Computed values

[r2SCANh] Li2PtH4 (I4/mmm): volume = 9.4 A^3/atom
[r2SCAN+D4] monoclinic AsCl7 (#11): volume = 32.7 A^3/atom
[r2SCAN+rVV10] BaAlSiH (P3m1): volume = 21.0 A^3/atom
[r2SCAN+U] triclinic FeCrCl4 (#2): volume = 23.5 A^3/atom
[rev-vdW-DF2] rhombohedral Ba4TlN2 (#166): volume = 32.4 A^3/atom
[DFT-r2SCAN] triclinic CaCu(CO3)2 (#2): volume = 10.8 A^3/atom
[DFT-PBE] triclinic CuBrCl8 (#2): volume = 37.9 A^3/atom
[r2SCAN+rVV10] Ra2BaCl6 (P-62m): volume = 30.1 A^3/atom
[r2SCAN+rVV10] tetragonal Cs2SeCl6 (cesium hexachloroselenate(IV)) (#84): volume = 36.6 A^3/atom [lab value: Cs2SeCl6 (Fm-3m): volume 30.00 Å³/atom (diffraction)]
[r2SCAN+U] Li3Co2GaO6 (P-3m1): volume = 8.2 A^3/atom
[r2SCAN+rVV10] trigonal CaMn2Bi2 (#164): volume = 27.7 A^3/atom
[DFT-PBE] monoclinic Tm2Ir3PtB4 (#5): volume = 14.6 A^3/atom
[DFT-r2SCAN] orthorhombic MnP2 (manganese diphosphide) (#58): volume = 13.6 A^3/atom
[DFT-r2SCAN] AgMnF3 (Pnma): volume = 13.4 A^3/atom
[r2SCAN+D4] Si3(NH3)Cl11N (R3): volume = 28.2 A^3/atom
[DFT-PBE] half-Heusler lithium zinc phosphide: volume = 15.8 A^3/atom [lab value: volume 16.08 Å³/atom (diffraction)]